DFT results

| Compound | Symmetry | Case | Theory | Remark | Result | experimental value |
|---|---|---|---|---|---|---|
| lead(II) sulfide | R3 | - | PBE | - | V/N 47.4 Å³/atom | PbS (Fm-3m): volume 25.91 Å³/atom (150 K, diffraction) |
| MoLi2NaF6 | R3 | gap: HSE06, wavelength: 589, thickness: 500 | r2SCAN+U with independent particles and HSE06's gap | - | high-frequency dielectric constant ε∞ in the independent-particle approximation 2.23 | - |
| OsLu | Fm-3m | no spin | r2SCAN | - | mass density 14.26 g/cc; cohesive energy of the solid 5.45 eV/atom; D(EF) 2.05 per eV per atom | - |
| Fe3Lu4O12 | C2 | - | r2SCAN+U | - | mass density 8.06 g/cc; signed distance to the hull of all other phases (positive above) 63 meV atom⁻¹ | - |
| Au3KPo2 | P-3m1 | - | r2SCAN+rVV10 | - | G-modulus 9 GPa; modulus of elasticity in tension 23 GPa | - |
| tellurium chloride pentafluoride | P-1 | - | r2SCAN+rVV10 | - | V/N 16.8 Å³/atom | - |
| Li4MnGaSb3 | Pmmn | - | r2SCAN+rVV10 | - | V/N 22.1 Å³/atom | - |
| chromium phosphide | Pnma | - | r2SCAN | - | E_form -0.57 eV/atom | formation enthalpy -106.7 kJ/mol (298 K) |
| tungsten trifluoride | Pm-3m | - | r2SCAN+U | - | mass density 5.67 g/cc | - |
| CrCeO2N | Pnma | - | r2SCAN | - | max. atomic moment 2.18 Bohr magnetons; magnetization 0.00 T; min(E_non-FM) − EFM -36 meV per magnetic atom | - |
| PtCoRb2F6 | P4/mmm | - | r2SCAN+U | - | net magnetization 0.00 μB/atom | - |
| Al5RhY3 | R3m | - | r2SCAN | - | E_form -0.71 eV/atom | - |
| NbLa3O7 | Cmcm | - | r2SCAN | - | V/N 15.0 Å³/atom | volume 15.01 Å³/atom (diffraction) |
| PdFeAgF6 | R3 | - | r2SCAN+U | - | max. atomic moment 4.02 Bohr magnetons; magnetization 0.27 T | - |
| NaIrPdZn3 | P-6m2 | - | r2SCAN | - | G-modulus 41 GPa; modulus of elasticity in tension 108 GPa | - |
| LaPtAu | P63/mmc | - | r2SCAN | - | net magnetization 0.00 μB/atom | - |
| Hg3Mg5F12 | P-31m | - | r2SCAN | - | mass density 4.77 g/cc; cohesive energy of the solid 4.11 eV/atom | - |
| UPaTl2O6 | Fm-3m | - | r2SCAN+U | the magnetic order is undecided | net magnetization 0.00 μB/atom | - |
| NaLiS | P-62m | - | r2SCAN | - | mass density 2.00 g/cc; signed distance to the hull of all other phases (positive above) 42 meV atom⁻¹; cohesive energy of the solid 3.23 eV/atom | - |
| SnAsPS | Pmn21 | - | HSE06 | - | calculated smallest direct gap 1.03 eV | - |
| CaCo3O4 | Pmn21 | - | the learned potential PET-OMATPES (at r2SCAN+U's structures) | - | machine-learned force field energy relative to decomposition products of other compositions 48 meV atom⁻¹; machine-learned force field (MLFF) pressure in the DFT-optimised unit cell -2.1 GPa | - |
| SnRhHf | P-62c | - | r2SCAN | - | mass density 11.88 g/cc; signed distance to the hull of all other phases (positive above) -29 meV atom⁻¹; cohesive energy of the solid 5.79 eV/atom; D(EF) 0.38 per eV per atom | - |
| Ba2HfO4 | I4/mmm | - | r2SCAN | - | static dielectric constant ε0 29.1 | - |
| thiospinel copper cobalt sulfide | - | - | r2SCAN | - | current spin polarization P (majority minus minority) 0.0 % | - |